Calculated properties

MgAl<sub>2</sub>S<sub>2</sub>Se<sub>2</sub> in R-3m, Cu<sub>Mg</sub>, ε<sub>biaxial</sub> = -2.4%, strain plane (0001) in the ordered-cell basis, doping level 1/4 by PBE+D3(BJ) → a-axis lattice constant 3.694 Å, cell parameter along the c axis 37.65 Å, average distance from the dopant site to its 6 nearest neighbors 2.461 Å, ΔV<sub>atom</sub>/V<sub>atom</sub> -0.422 %
ordered In<sub>0.5</sub>Ga<sub>0.5</sub>Te in P4/mmm, Pb<sub>In</sub>, 25% Pb-doped by r2SCAN meta-GGA → a-axis lattice constant 4.333 Å, cell parameter along the c axis 6.099 Å, average distance from the dopant site to its 6 nearest neighbors 3.127 Å, ΔV<sub>atom</sub>/V<sub>atom</sub> 2.361 %
LaYTa2O8 in C2 by DFT-LDA → a-axis lattice constant 6.997 Å, b-axis lattice constant 10.99 Å, cell parameter along the c axis 5.041 Å, calculated density 8.005 g/cm^3, nearest-neighbor distance averaged over all atoms 1.957 Å, lattice parameter β (conventional cell) 129.8 deg
HfGeO4 in Cmmm, Ga substituting for Ge, 1 in 4 by DFT-LDA → a-axis lattice constant 6.478 Å, b-axis lattice constant 6.584 Å, cell parameter along the c axis 3.042 Å, average distance from the dopant site to its 6 nearest neighbors 1.999 Å, ΔV<sub>atom</sub>/V<sub>atom</sub> 1.120 %
WMoSe<sub>3</sub>Te in P3m1, vanadium replacing tungsten, substitution level 1/4 by PBE+D3(BJ) → a-axis lattice constant 3.337 Å, cell parameter along the c axis 12.82 Å, average distance from the dopant site to its 6 nearest neighbors 2.496 Å, ΔV<sub>atom</sub>/V<sub>atom</sub> -0.768 %
ordered GaTe<sub>0.5</sub>Se<sub>0.5</sub> in R3m by PBE+D3(BJ) → a-axis lattice constant 3.938 Å, cell parameter along the c axis 24.27 Å, calculated density 5.287 g/cm^3, nearest-neighbor distance averaged over all atoms 2.513 Å, mean interlayer spacing ⟨d⟩ 8.091 Å
ordered Zr<sub>0.5</sub>Ti<sub>0.5</sub>Si<sub>2</sub> in P2<sub>1</sub>/m by DFT (PBE) → a-axis lattice constant 7.242 Å, b-axis lattice constant 3.628 Å, cell parameter along the c axis 7.355 Å
Cu<sub>3</sub>Sn in P6<sub>3</sub>/mmc, Zn<sub>Sn</sub>, substitution level 1/6 by r2SCAN meta-GGA → a-axis lattice constant 5.447 Å, cell parameter along the c axis 4.276 Å, average distance from the dopant site to its 12 nearest neighbors 2.637 Å, ΔV<sub>atom</sub>/V<sub>atom</sub> -2.431 %
AuCu<sub>2</sub>Sn<sub>3</sub> in Cm, Pb<sub>Sn</sub> (site 6 of 6), 8.33% Pb-doped by DFT (PBE) → a-axis lattice constant 12.87 Å, b-axis lattice constant 4.304 Å, cell parameter along the c axis 9.131 Å, average distance from the dopant site to its 6 nearest neighbors 2.860 Å, ΔV<sub>atom</sub>/V<sub>atom</sub> 0.847 %
Mg<sub>3</sub>ZnN in R-3m, Co<sub>Zn</sub>, substitution level 1/7 by DFT (PBE) → a-axis lattice constant 6.047 Å, cell parameter along the c axis 7.411 Å, average distance from the dopant site to its 12 nearest neighbors 2.949 Å, ΔV<sub>atom</sub>/V<sub>atom</sub> -0.679 %
TiSiO4 in P2 by DFT (PBE) → a-axis lattice constant 5.921 Å, b-axis lattice constant 5.408 Å, cell parameter along the c axis 9.377 Å
CaNi<sub>2</sub>O<sub>4</sub> in C2/c by DFT (PBEsol) → a-axis lattice constant 7.937 Å, b-axis lattice constant 9.450 Å, cell parameter along the c axis 5.612 Å
NaI in Fm-3m by DFT (PBEsol) → a-axis lattice constant 6.403 Å, calculated density 3.792 g/cm^3, nearest-neighbor distance averaged over all atoms 3.202 Å, average bond length from Na to its 6 closest atoms 3.202 Å [observed: a = 6.47 Å (298 K), density 3.67 g/cm³ (undoped)]
ordered In<sub>0.875</sub>Ga<sub>0.125</sub>As in Pm, Sn<sub>In</sub> (site 1 of 7), 7.14% Sn-doped by DFT-LDA → a-axis lattice constant 7.353 Å, b-axis lattice constant 4.260 Å, cell parameter along the c axis 14.05 Å, average distance from the dopant site to its 4 nearest neighbors 2.634 Å, ΔV<sub>atom</sub>/V<sub>atom</sub> 1.088 %
Mg3P2 in Ia-3 by DFT (PBE) → a-axis lattice constant 12.06 Å [observed: a = 12.03 Å (cubic, anti-Mn2O3 type)]
ordered Hf<sub>0.5</sub>Zr<sub>0.5</sub>O<sub>2</sub> in Pc by r2SCAN meta-GGA → a-axis lattice constant 5.043 Å, b-axis lattice constant 5.253 Å, cell parameter along the c axis 5.069 Å, calculated density 8.254 g/cm^3, nearest-neighbor distance averaged over all atoms 2.061 Å, lattice parameter β (conventional cell) 90.43 deg